Computed values

[GFN1-xTB (tight binding)] SiGe (P3m1), +3.6% biaxial strain in the (0001) plane: V/N = 24.3 Å^3/atom
[SevenNet-l3i5 (machine-learned potential)] ilmenite-type SnMnO3 (remark: not the ground state): V/N = 12.6 Å^3/atom [experiment: volume 12.02 Å³/atom (diffraction)]
[DFT-PBEsol] orthorhombic BaH2 (#62): V/N = 17.5 Å^3/atom [experiment: volume 18.54 Å³/atom (diffraction)]
[rigid-ion Morse (force field)] tetragonal Ba2TiSnO6 (#123), +1.5% biaxial strain in the (110) plane: V/N = 13.6 Å^3/atom
[MACE-MPA-0 (machine-learned potential)] cubic Ba2CrReO6 (#225): V/N = 13.5 Å^3/atom
[DFT-r2SCAN] cubic perovskite KNiF3 (#221): V/N = 12.8 Å^3/atom
[DFT-PBE] tetragonal Ba2ZrTiO6 (#99): V/N = 14.3 Å^3/atom
[PET-MAD-S 1.6 (machine-learned potential)] orthorhombic Pt5Ga3 (#65), at 5 GPa: V/N = 14.5 Å^3/atom [experiment: Pt5Ga3 (Cmmm) at ambient pressure: volume 14.74 Å³/atom (diffraction)]
[PET-MAD-S 1.6 (machine-learned potential)] Li2MgZrO4 (I-4m2): V/N = 9.9 Å^3/atom
[DFT-PBE] rhombohedral MoSiC2 (#160): V/N = 11.7 Å^3/atom
[PBE+D3] orthorhombic In7P5As2 (#44), Imm2 order with 48% unlike pairs: V/N = 27.2 Å^3/atom
[MACE-MPA-0 (machine-learned potential)] rhombohedral Lu2ScAlO6 (#146): V/N = 11.7 Å^3/atom
[PET-OMat-S (machine-learned potential)] trigonal GeSiCSn (#156), -1.6% uniaxial strain along [11-20]: V/N = 18.8 Å^3/atom
[DFT-PBE] monoclinic Hf4SnO10 (#12): V/N = 11.0 Å^3/atom
[DFT-PBEsol] orthorhombic W2IrPt (#25): V/N = 14.9 Å^3/atom
[DFT-PBEsol] trigonal CrVP2 (#164): V/N = 12.4 Å^3/atom